Ba₃WN₄ (Pbca) | HSE06 | calculated bandgap 2.93 eV
Ta₃AlC₂ (P6₃/mmc), (0001) surface plane | r²SCAN | E_surf 2.62 J/m^2
Th2Fe17 (R-3m) | r2SCAN+DMFT at 600 K with a fixed double counting, paramagnetic | DMFT spectral gap in the paramagnetic state 0.0 eV | largest equal-time local moment along one axis in DMFT 2.29 μ_B | largest persistent on-site moment along one axis in the paramagnetic DMFT solution 1.54 μ_B
cubic CaTiO3 (Pm-3m) | HSE06 | calculated minimum vertical gap between the valence and conduction bands 3.91 eV; vs experiment: CaTiO3 (orthorhombic perovskite, Pnma): smallest direct gap = 3.5 eV (Gamma-Gamma, approximate)
BaCoO2 (P3121) | r2SCAN+U | maximum magnetic moment on an individual atom 2.38 μ_B | saturation magnetic polarisation Js 0.00 T | lowest energy among non-FM spin configurations, referenced to FM -74 meV per magnetic atom
IrVO₅ (C2/c) | r2SCAN+U | elastic shear modulus 47 GPa | E-modulus 114 GPa
K₂BaF₄ (I4₁/amd) | diffusion Monte Carlo on cohesion (with LDA's fixed nodes) | E_coh (DMC) 4.391 eV/atom
dititanium nitride (P-31m) | r²SCAN | atomic volume 12.2 A^3/atom; vs experiment: Ti2N (I41/amd): volume = 12.58 Å³/atom (diffraction)